We ran DFT-r2SCAN on Ag1 Au1 Zr2 (Cmmm, no. 65) (on the lattice of Zr2AuZn) (remark: without LO-TO splitting) and found that its highest zone-center phonon frequency is 228 cm⁻¹.
When Ca2 Se1 Sr1 Te2 (C2/m, no. 12) is calculated with optB88-vdW (remark: doubtful), the mean electron effective mass is 0.37 electron masses.
We ran SevenNet-l3i5+D3(BJ) (machine-learned potential) on Sb2Se2Te (R3m) (-1.2% uniaxial strain along [1-100]) and found that its lowest optical phonon at the zone centre (negative if imaginary) is 41.94 cm⁻¹.
When Mn1 V2 (I4/mmm, no. 139) is calculated with DFT-PBEsol, the bulk modulus is 241 GPa.
In the lab, unstrained GeO2 (P42/mnm) shows a volume of 9.26 Å³/atom (diffraction). We ran r²SCAN-L on β-cristobalite-type germanium oxide (I-42d, no. 122) (+2.4% uniaxial strain along [001]) and found that its volume is 16 Å³ per atom.
We ran OFR2 on Al1 Mo1 (P4/nmm, no. 129) and found that its volume is 15 Å³ per atom.
When Lu3 Sb2 Se2 Y1 (Cm, no. 8) is calculated with SevenNet-0 (machine-learned potential), the formation energy is -1.4 eV per atom.
We ran DFT-PBEsol on H1 Mg1 Sb1 Sr1 (P3m1, no. 156) (remark: without LO-TO splitting) and found that its highest zone-center phonon frequency is 910 cm⁻¹.
When Al1 Sb3 Ti2 (P-4m2, no. 115) is calculated with HISS, the density of states within about 0.2 eV of the Fermi level is 0.352 states/eV per atom.
We ran DFT-r2SCAN on Hg3 Mg2 Se7 Zn2 (P1, no. 1) and found that its hole mass (harmonic mean over directions) is 0.262 m_e, its highest zone-centre vibration of the computed cell is 287.2 cm⁻¹ and its energy of mixing from Hg3Zn4Se7 and Hg3Mg4Se7 in the R3 structure is 2.610 meV/atom.
When K2Li2TiTe4 (C222) is calculated with DFT (LDA), the volume is 30 Å³ per atom.
When CrSi (P213) is measured, the volume is 12.33 Å³/atom (diffraction). We ran vdW-DF3-opt2 on FeSi-type chromium monosilicide and found that its volume is 12 Å³ per atom.
When NiAs-type IrSn is calculated with DFT-PBEsol, the lowest optical phonon at the zone centre (negative if imaginary) is 104.9 cm⁻¹.
We ran MS-B86bl on KTlSeS (Ima2) and found that its hole mass (harmonic mean over directions) is 1.143 m_e and its energy of mixing from KTlSe2 and KTlS2 in the I4/mcm structure is 4.489 meV/atom.
When B2 Co2 Hf1 (I4/mmm, no. 139) is calculated with PET-OMat-S (machine-learned potential), the elastic constant C44 is 188.9 GPa, the Poisson's ratio (Hill average) is 0.234, the longitudinal speed of sound in a polycrystal is 6.638 km/s, the transverse speed of sound in a polycrystal is 3.910 km/s and the elastic Debye temperature is 595.8 K.
When Ag1 Cu1 La4 Mg6 (Fmm2, no. 42) is calculated with HSEsol, the density of states within about 0.4 eV of the Fermi level is 0.648 states/eV per atom.
When Al9 Nb2 Ti1 (Fmmm, no. 69) is calculated with PET-MAD-S 1.6 (machine-learned potential), the shear modulus (Hill average) is 94.58 GPa, the Young's modulus (Hill average) is 222.5 GPa, the highest zone-centre vibration of the computed cell is 365.5 cm⁻¹, the energy of mixing from TiAl3 and NbAl3 in the I4/mmm structure is 1.633 meV/atom, the Poisson's ratio (Hill average) is 0.176 and the longitudinal speed of sound in a polycrystal is 7.567 km/s.
When Cd1 Ge1 Na2 Se4 (I-42m, no. 121) is calculated with DFT-PBEsol (remark: doubtful), the mean electronic relative permittivity is 7.125 and the long-wavelength refractive index (mean over directions) is 2.669.
In experiments on unstrained ZrO2 (monoclinic, P21/c), the smallest direct gap is 5.3 eV (electron energy loss spectroscopy). We ran DFT (LDA) on monoclinic ZrO2 (P21/c) (-2.4% uniaxial strain along [010]) and found that its calculated smallest direct gap is 3.699 eV.
When Cs3 Rb1 Te2 (P-4m2, no. 115) is calculated with PET-OMat-S (machine-learned potential), the volume is 59 Å³ per atom.
When As1 Br1 Se1 (P2_1/m, no. 11) (on the lattice of AsSeCl) is calculated with DFT-r2SCAN, the calculated smallest direct gap is 1.199 eV.
When C4 Cd1 Hg1 N4 S4 (I-4, no. 82) is calculated with rVV10 (remark: doubtful: it includes the strain energy of another functional's geometry), the formation energy is 0.1 eV per atom.
We ran PBEsol on HSE06 bands with spin–orbit coupling on Ge1 Si7 (I-42m, no. 121) (+3% biaxial strain in the (001) plane) and found that its hole mobility at 300 K (normal to the strained plane) is 10150 cm²/(V s).
When Ag2 Cu3 Ni1 (P-3m1, no. 164) (+2% uniaxial strain along [0001]) is calculated with DFT-r2SCAN, the density of states within about 0.2 eV of the Fermi level is 0.445 states/eV per atom, the energy relative to the unstrained cell is 2.883 meV/atom and the uniaxial stress, positive in tension is 3.144 GPa.